DFT results

crystal & symmetry & system & theory & work function φ [eV] & observed \\
\hline
TaSe2 & P-6m2 & sheet, 2 layers & DFT-LDA & 5.8 & TaSe2 (P63/mmc): work function 5.5 eV (film, 4 layers, in-situ ultraviolet photoemission) \\